Simulation summary

## InBSb2 (P-4m2)
DFT-PBEsol results
remark: without LO-TO splitting
top zone-centre optical mode: 493 cm-1

## Mo₃HfS₇Te (P3m1, no. 156)
r²SCAN+D3(BJ) results
density: 5.766 g/cm³
mean nearest-neighbour distance: 2.466 angstrom
length of lattice vector a: 3.301 angstrom
cell parameter along the c axis: 24.97 angstrom
⟨dNN⟩ (Hf site, 6-fold coordination): 2.497 angstrom

## zinc diphosphide (ZnP₂) (P6₃/mmc, no. 194)
MACE-MPA-0 (machine-learned potential) results
enthalpy of formation: 0.11 eV per atom
experiment: ZnP2 (phase not stated): formation enthalpy -24.3 kcal/mol (298 K)

## zinc-blende ZnSe, +1.5% uniaxial strain along [110]
WC results
theoretical minimum direct energy gap: 1.061 eV
experiment: unstrained ZnSe (F-43m): band gap 2.67 eV (300 K, direct)

## CsAgSeF₆ (P312, no. 149), on the lattice of CsKSeF6
DFT-r2SCAN results
remark: without LO-TO splitting
top zone-centre optical mode: 505 cm-1

## Sn₃SeS₅ (R3, no. 146), -0.75% uniaxial strain along [11-20]
rVV10 results
strain energy per atom: 0.414 meV per atom
uniaxial tensile stress (negative in compression): -0.733 GPa

## Y₂GaSi (Pm, no. 6)
DFT-r2SCAN results
volume: 22.8 Å3/atom

## Ti₂S (P3̄m1, no. 164), on the lattice of Zr2S
DFT-HSE06 results
theoretical VBM–CBM gap: 0.00 eV
experiment: unstrained Ti2S (Pnnm): band gap 0 eV (metallic, no gap)

## In₅Al₂As₄Bi₃ (R3m, no. 160)
SevenNet-l3i5 (machine-learned potential) results
remark: without LO-TO splitting
top zone-centre optical mode: 288 cm-1

## YCoAl₂ (Cmcm, no. 63)
DFT-HSE06 results
remark: doubtful: it includes the strain energy of another functional's geometry
enthalpy of formation: -0.43 eV per atom

## ZnAlAsSe (R3m, no. 160), -1.5% biaxial strain in the (0001) plane, other dimensions held
B3LYP results
theoretical VBM–CBM gap: 2.91 eV

## ClF (P21/c), at 6 GPa
HSE06+D3 results
softest optical mode frequency at q = 0 (negative if unstable): 85.30 cm-1

## PdPt₅Ag₂ (Immm, no. 71), +1.6% uniaxial strain along [001], other dimensions held
DFT-PBEsol results
softest optical mode frequency at q = 0 (negative if unstable): 73.27 cm-1

## As₂SSe₂ (C2/m, no. 12)
PET-OMAD-S+D3(BJ) (machine-learned potential) results
softest optical mode frequency at q = 0 (negative if unstable): 61.71 cm-1

## InGaO₃ (Cmc2₁, no. 36)
HSE06+D3(BJ) results
theoretical VBM–CBM gap: 3.40 eV
experiment: InGaO3 (β-Ga2O3 type, C2/m): band gap 3.3 eV (approximate)

## Fe₅Co (Cmmm, no. 65), on the lattice of Fe5Ir
DFT-r2SCAN results
softest optical mode frequency at q = 0 (negative if unstable): 157.5 cm-1

## ScGaAl₂N₄ (P3m1, no. 156)
DFT-r2SCAN results
average electron effective mass: 0.96 m_e

## MnCoNi₄ (Pmm2, no. 25)
DFT (LDA) results
remark: doubtful
volume: 10.0 Å3/atom

## V₄MoC₄ (I4/m, no. 87)
SG4 results
volume: 9.8 Å3/atom

## ZrGeO4 (I41/a), +4.5% biaxial strain in the (001) plane
DFT-PBEsol results
theoretical minimum direct energy gap: 3.253 eV

## SrS2 (Immm)
DFT-r2SCAN results
remark: without LO-TO splitting
top zone-centre optical mode: 487 cm-1
experiment: SrS2 (C2/c): highest zone-centre phonon 474 cm⁻¹ (nanostructure, Raman)

## Na₂Pd₃O₄ (Immm, no. 71)
DFT-HSE06 results
volume: 12.2 Å3/atom

## barium hexafluoroiridate(IV) (BaIrF₆) (R3̄m, no. 166)
r²SCAN+SOC results
magnetic moment per atom: 0.06 μ_B/atom

## HfTaIn4 (P4/mmm), +2% biaxial strain in the (001) plane
HISS+SOC results
mean density of states in a window of roughly ±0.2 eV centred on EF: 0.439 states/eV per atom
strain energy per atom: 10.33 meV per atom
average in-plane normal stress (+ tensile, − compressive): 3.157 GPa

## Heusler Co₂MnGa (Fm3̄m, no. 225)
rev-vdW-DF2 results
softest optical mode frequency at q = 0 (negative if unstable): 227.9 cm-1

## La₃ScO (Pm3̄m, no. 221)
HLE17 results
mean density of states in a window of roughly ±0.4 eV centred on EF: 2.176 states/eV per atom

## hafnium tetrachloride (HfCl₄) (I4₁/amd, no. 141)
DFT-PBEsol results
enthalpy of formation: -1.78 eV per atom
experiment: HfCl4 (P2/c): formation enthalpy -991 kJ/mol, or -2.05 eV/atom

## NiAs-type scandium monotelluride, +1.5% uniaxial strain along [11-20]
PET-MAD-S 1.6 (machine-learned potential) results
remark: without LO-TO splitting
top zone-centre optical mode: 213 cm-1

## antiperovskite Ti₃AlC, -1.2% biaxial strain in the (001) plane
TPSS results
mean density of states in a window of roughly ±0.2 eV centred on EF: 0.580 states/eV per atom
strain energy per atom: 5.977 meV per atom
average in-plane normal stress (+ tensile, − compressive): -4.853 GPa

## Sr₂InSi (Amm2, no. 38)
PET-OMAD-S (machine-learned potential) results
G_VRH: 21.88 GPa
modulus of elasticity (Hill average): 54.02 GPa
Poisson's ratio (Hill): 0.234
polycrystalline longitudinal sound velocity: 3.836 km/s
transverse acoustic velocity vT in polycrystalline form: 2.260 km/s
θD from elastic constants: 237.8 K

## Ta₂Ru (I4/mcm, no. 140)
DFT-HSE06 results
remark: doubtful: it includes the strain energy of another functional's geometry
enthalpy of formation: -0.20 eV per atom

## InGa₃AlN₅ (R3m, no. 160), +1.6% biaxial strain in the (0001) plane
DFT-r2SCAN results
remark: without LO-TO splitting
top zone-centre optical mode: 774 cm-1